DFT results

1. ZnPt₃Ag₂ (P4/mmm): HSE06 cell volume per atom 15.6 Å3/atom
2. SrTiF₆ (strontium fluorotitanate) (R-3m): r2SCAN cell volume per atom 12.9 Å3/atom
3. RuNb₂TiN₄ (Pmm2): rVV10 cell volume per atom 11.4 Å3/atom
4. MgBeGe₂As₄ (I-42m): HSE06 cell volume per atom 22.0 Å3/atom
5. ZnCo₄Mn₃ (R-3m): MACE-MPA-0 (machine-learned potential) cell volume per atom 11.8 Å3/atom
6. CdAu₂SiSe₂Te₂ (Fmm2): LDA cell volume per atom 26.6 Å3/atom
7. cubic Ba2BiTaO6 (Fm-3m): r2SCAN-L cell volume per atom 16.0 Å3/atom
8. Ca2SSe (R-3m), -0.75% biaxial strain in the (0001) plane: PET-OMAD-S (machine-learned potential) cell volume per atom 23.5 Å3/atom
9. Ru2Si3 (I4/mmm): HSE06 cell volume per atom 12.8 Å3/atom [experimental value: Ru2Si3 (P-4c2): volume 13.47 Å³/atom (diffraction)]
10. Sc₂Zr₄C₃ (C2/m): LDA cell volume per atom 16.5 Å3/atom
11. Tl₂TeCl₂Br₄ (I4/m): vdW-DF-C09 cell volume per atom 30.4 Å3/atom
12. InAgTi₃Zr₃ (R3): r2SCAN+D3(BJ)-ATM cell volume per atom 19.3 Å3/atom
13. K2CaCd2Te4 (C2/m): PBEsol cell volume per atom 33.6 Å3/atom
14. Al₃AuMg₂ (R-3m): r2SCAN cell volume per atom 17.9 Å3/atom
15. In2Ga5As7 (I-4m2): r2SCAN cell volume per atom 24.3 Å3/atom
16. pseudobrookite-type dialuminium titanium pentaoxide, uniaxial [001] strain of +1%: PBEsol cell volume per atom 10.2 Å3/atom